First-principles data

Li9Mn10O20 (P-1) by r2SCAN+U => site magnetic moment (max.) 3.30 Bohr magnetons, μ_0M 0.00 T, energetic preference for ferromagnetism over the lowest-lying alternative ordering -50 meV per magnetic atom
RbIn4 (102) (I4/mmm) by DFT-r2SCAN => work function Φ 3.3 eV
perovskite CaMoO3 (101) by DFT-r2SCAN => surface formation energy 1.4 J/m²
C15 LaOs2 by DFT-r2SCAN => volume per atom 19 Å3/atom [measured: volume = 19.29 Å³/atom (diffraction)]
SrTeO3 (P21/c) by DFT-r2SCAN => rigidity modulus 28 GPa, E-modulus 71 GPa
In8BiAs7 (F-43m) by r2SCAN+rVV10 => magnetic moment 0.0 μB per atom
Rb3Au3Sb2 (R-3m) by r2SCAN+rVV10 => rigidity modulus 10 GPa, E-modulus 25 GPa
Mn3Ga2Al2 (010) (Cmmm) by DFT-r2SCAN => surface formation energy 1.1 J/m²
La2BiO2 (I4/mmm) by DFT-r2SCAN => volume per atom 24 Å3/atom
Co2Al9 (P21/c), (011) surface, no spin by DFT-r2SCAN => surface formation energy 1.5 J/m²
BaCu3S3 (Pm-3n) by r2SCAN+rVV10 => formation energy -0.9 eV/atom
Y3FeAl3Si2 (P-62m) by DFT-r2SCAN => rigidity modulus 75.8 GPa, E-modulus 179 GPa
beta-copper(II) pyrovanadate by DFT-r2SCAN => compression modulus 80 GPa [measured: bulk modulus = 53.9 GPa (single crystal, single-crystal X-ray diffraction in helium)]
Ho2Ir2Be (C2/c) by DFT-HSE06 (remark: 4f levels left out) => calculated E_gap 0.0 eV
Ti3SnO8 (Cmmm) by DFT-r2SCAN => magnetic moment 0.0 μB per atom
Ti3PtN (R-3c) by DFT-r2SCAN => formation energy -1.4 eV/atom